First-principles data

h-MgO, pressure: 12 GPa
functional: r²SCAN
theoretical E_g (direct): 4.501 eV
measured: MgO (Fm-3m) at ambient pressure: band gap = 7.8 eV

GaAl3N4 (P-43m, no. 215)
functional: LDA
theoretical E_g (direct): 3.416 eV
measured: GaAl3N4 (alloy, P63mc): band gap = 5.2 eV (film, doped, 295 K, photoluminescence)

CO2 (P3221)
functional: GW (G₀W₀@PBEsol)
theoretical E_g (direct): 9.289 eV

ScGaP2O8 (P-4), -2% biaxial strain in the (001) plane
functional: GGA-PBEsol
theoretical E_g (direct): 5.047 eV

HfPtS2Te2, 2D slab, uniaxial strain of +3% in the sheet plane, transverse to the shortest primitive vector
functional: r²SCAN
remark: doubtful: the gap is so narrow that the bands may be crossed or inverted
theoretical E_g (direct): 0.566 eV

Tl4V2O7 (P-3m1), +2% uniaxial strain along [1-100]
functional: AM05+U
theoretical E_g (direct): 2.876 eV

Ga3Al2P4As (Cm), +3% uniaxial strain along [001]
functional: HSE06@PBE
theoretical E_g (direct): 2.446 eV

β-Li2SO4 (P21/c), -2.25% uniaxial strain along [010]
functional: HSE03
theoretical E_g (direct): 7.948 eV

In2TeSe (Cm), +2.25% shear strain between [001] and [010]
functional: PBE0@PBE
theoretical E_g (direct): 1.442 eV

Y3Sc4N7 (Cm)
functional: HSE06
theoretical E_g (direct): 1.677 eV

CuAlTi2O6 (R3), -2.25% biaxial strain in the (0001) plane, other dimensions held
functional: rev-vdW-DF2
theoretical E_g (direct): 1.090 eV

S (P3221, no. 154)
functional: GW (G₀W₀@PBE)
theoretical E_g (direct): 3.232 eV

BiSbSTe2 (R3m, no. 160)
functional: HSE06@PBE
theoretical E_g (direct): 0.177 eV

In2GaAlO6 (R3, no. 146), +4.5% biaxial strain in (10-10), no Poisson relaxation
functional: HSE03
theoretical E_g (direct): 2.933 eV

Ga3Sc2AlPN5 (P3, no. 143), +4.5% biaxial strain in (11-20), no Poisson relaxation
functional: GGA-PBEsol
theoretical E_g (direct): 1.880 eV

BaAl2ZrO6 (P4/mmm, no. 123)
functional: HSE06
theoretical E_g (direct): 3.476 eV

Ca3PbF8 (P4/mmm, no. 123), shear strain of +1.8% between the [110] and [001] directions
functional: HSE06@PBE
theoretical E_g (direct): 6.059 eV

Ba2SnTiO6 (Pmm2, no. 25)
functional: HSE06
theoretical E_g (direct): 3.676 eV

cubic CaHfO3, pressure: 12 GPa
functional: r²SCAN
theoretical E_g (direct): 4.647 eV

YAl3B2N6 (P3m1, no. 156)
functional: HSE06@PBE
theoretical E_g (direct): 3.658 eV

Bi2OTe2, 2D slab
functional: HSE06@PBE
theoretical E_g (direct): 1.364 eV

NaGaF4 (R-3m, no. 166)
functional: HSE06@PBE
theoretical E_g (direct): 7.214 eV

NaF (Fm-3m, no. 225), lattice fixed to that of AgF
functional: LDA (VWN)
theoretical E_g (direct): 5.231 eV
measured: unstrained NaF (NaCl structure, Fm-3m): band gap = 11.6 eV

ScGa3O6 (P-3m1)
functional: LDA
theoretical E_g (direct): 2.087 eV

CsLaSb2O7 (P4/mmm)
functional: HSE06@PBE
theoretical E_g (direct): 1.898 eV

PbZrO3 (Pm-3m, no. 221), lattice fixed to that of PbTiO3
functional: HSE06
theoretical E_g (direct): 3.446 eV

SiGe (R-3m, no. 166), under uniaxial strain of +3% in the [11-20] direction
functional: HSE06@PBE
theoretical E_g (direct): 0.788 eV

NaAg3Li4S4 (P-43m, no. 215), (001)-plane biaxial strain: -1%
functional: GGA-PBEsol
theoretical E_g (direct): 0.954 eV

GaAlN2 (P3m1, no. 156), (0001)-plane biaxial strain: -2%
functional: GGA-PBEsol
theoretical E_g (direct): 2.743 eV

Ge2SbAlSe5 (P3m1, no. 156), (0001)-plane biaxial strain: -1.6%
functional: rev-vdW-DF2
remark: doubtful: the gap is so narrow that the bands may be crossed or inverted
theoretical E_g (direct): 0.586 eV

HfGe2Si3N8 (Cm, no. 8)
functional: HSE06@PBE
theoretical E_g (direct): 2.867 eV

orthorhombic ZnGeN2 (Pna21, no. 33), (001)-plane biaxial strain: +1.5%
functional: HSE06@PBE
theoretical E_g (direct): 3.038 eV
measured: unstrained ZnGeN2 (Pna21): band gap = 3.3 eV (approximate value)